r2SCAN+rVV10 run on Mo3RuCo2Si3 (P3m1, trigonal), Ga atom occupying a Si lattice site (next to 3 Co, 3 Mo, 1 Ru and 3 Si), 1/12 substitution finished: density of states within about 0.4 eV of the Fermi level = 0.537 states/eV per atom
r²SCAN run on Pd3Tl2Se2 (R-3m, rhombohedral) finished: lattice constant a = 5.848 Å, lattice constant c = 15.09 Å, density = 9.874 g/cm³, mean distance to the nearest neighbour = 2.609 Å, mean distance from Se to its 3 nearest neighbours = 2.461 Å [lab value: a = 5.774, c = 14.781 Å (diffraction)]
PBEsol run on Ba2Cu2BiS5 (C2/m), (010) surface, 4.0 Å film finished: density of states within about 0.2 eV of the Fermi level = 0.508 states/eV per atom
r²SCAN run on NbPtAu (Cmcm, orthorhombic) finished: density of states within about 0.2 eV of the Fermi level = 0.574 states/eV per atom
MACE-MPA-0 (machine-learned potential) run on TiRhZn (P-3m1, trigonal), Nb atom occupying a Ti lattice site, 1/12 substitution finished: substitution energy = 0.8 eV
HSE06 run on HfRhNiSn (F-43m), neutral Ni-on-Sn antisite, 32-atom cell finished: density of states within about 0.4 eV of the Fermi level = 0.476 states/eV per atom
r2SCAN+D3(BJ) run on thorium nitride iodide (P4/nmm, tetragonal) finished: volume = 26 Å³ per atom
r²SCAN run on RbAgPtF6 (P312), O substituting for F, 16.7% O finished: lattice constant a = 5.738 Å, lattice constant c = 5.804 Å, mean distance from the doped site to its nearest neighbour = 1.894 Å, change in volume per atom = -2.782 %
r2SCAN+D3(BJ) run on Y4SeS2 (R-3m, rhombohedral) finished: volume = 24 Å³ per atom
AM05 run on V2Co2RhPt (Pm, monoclinic) finished: density of states within about 0.4 eV of the Fermi level = 1.087 states/eV per atom
r²SCAN run on VCoPt14 (P4/mmm, tetragonal), neutral B interstitial, 32-atom cell, chemical potentials of the pure elements finished: formation energy = -0.2 eV
PET-OMAD-S (machine-learned potential) run on In5N2P2Sb (I-4m2), (100) surface, 5.9 Å film finished: surface energy = 0.7 J/m²
HSE06 run on MgRuO3 (P6322) finished: density of states within about 0.4 eV of the Fermi level = 0.418 states/eV per atom, highest zone-centre vibration of the computed cell = 693.4 cm⁻¹
optPBE-vdW run on Cu8Ti2Pt (C2/m) finished: density of states within about 0.4 eV of the Fermi level = 0.645 states/eV per atom, spin polarisation near the Fermi level = 3.68 %, largest spin moment on one atom = 0.301 μB
HSE06 run on RhIrB2O6 (R-3), Pb substituting for Ir, 1 in 4 finished: computed widest gap near the Fermi level = 1.759 eV, computed gap between filled and empty levels = 0.000 eV
HSE06 run on Sc2Rh5P2 (P4/mmm, tetragonal) finished: density of states within about 0.4 eV of the Fermi level = 0.352 states/eV per atom
HSE06 run on Sc8Se7N (Fmmm, orthorhombic), close dopant pair finished: density of states within about 0.4 eV of the Fermi level = 0.455 states/eV per atom
r2SCAN+rVV10 run on K2NaBi (P63/mmc, hexagonal), neutral Bi-site vacancy, 32-atom cell, chemical potentials of the pure elements finished: formation energy = 3.3 eV
r²SCAN run on Mg2Pt5Sb (Pbam, orthorhombic), As atom occupying a Sb lattice site, 1/4 substitution finished: density of states within about 0.4 eV of the Fermi level = 0.342 states/eV per atom
MS-PBEl run on CsRbNa4Ag6P4 (P2/m, monoclinic) (remark: doubtful: it includes the strain energy of another functional's geometry) finished: formation energy = -0.3 eV per atom
BLYP run on sodium acid fluoride(001) (Pnnm, orthorhombic), film thickness 6.9 Å finished: ionization potential = 8.2 eV
TM run on WMoS3Se, Sb atom occupying a Se lattice site in a sheet, 1/6 substitution (remark: doubtful: it includes the strain energy of another functional's geometry) finished: substitution energy = 2.1 eV
r²SCAN run on TiSnPt2Se8 (C2/m, monoclinic), neutral Se-site vacancy (site 4 of 4), 24-atom cell, chemical potentials of the pure elements (remark: doubtful: it includes the strain energy of another functional's geometry) finished: formation energy = 1.2 eV
TM run on FeBi2HfO6(010) (P21/c, monoclinic), film thickness 12.0 Å finished: net magnetic moment = 0.4 μB per atom
PBEsol+D3(BJ) run on low quartz (silicon(IV) oxide), (0001) surface, film thickness 9.1 Å finished: electron affinity = 4.5 eV [lab value: SiO2 (amorphous): electron affinity = 0.9 eV (300 K, approximate)]
LDA run on V10Mo(100) (C2/m, monoclinic), film thickness 5.3 Å (remark: doubtful: it includes the strain energy of another functional's geometry) finished: surface energy = 3.2 J/m²
LDA run on Sc8P3S4 (C2/m, monoclinic), neutral Sc-site vacancy (next to 3 P and 3 S), simulation box of 30 atoms finished: density of states within about 0.4 eV of the Fermi level = 0.403 states/eV per atom
HSE06 run on Au2Cu (P-62m, hexagonal) finished: computed band gap = 0.0 eV
HSE06 run on platinous sulfide (P42/m, tetragonal), Si atom occupying a S lattice site, doped with 6.25% silicon finished: computed widest gap near the Fermi level = 0.948 eV, computed gap between filled and empty levels = 0.948 eV [lab value: undoped PtS (P42/mmc): band gap = 1.4 eV (powder, diffuse reflectance)]
r2SCAN+rVV10 run on Ti3NiS6 (P-31c, trigonal), Sn atom occupying a Ni lattice site, 1/4 substitution finished: density of states within about 0.4 eV of the Fermi level = 0.430 states/eV per atom
EAM (force field) run on Pd8Ni3Pt (P1, triclinic) finished: shear modulus (Hill average) = 50.47 GPa, Young's modulus (Hill average) = 138.0 GPa, highest zone-centre vibration of the computed cell = 231.5 cm⁻¹, Poisson's ratio (Hill average) = 0.368, longitudinal speed of sound in a polycrystal = 4.464 km/s, transverse speed of sound in a polycrystal = 2.042 km/s
HSE03 run on HfRhPdSn(110) (F-43m, cubic), film thickness 4.6 Å finished: density of states within about 0.2 eV of the Fermi level = 0.592 states/eV per atom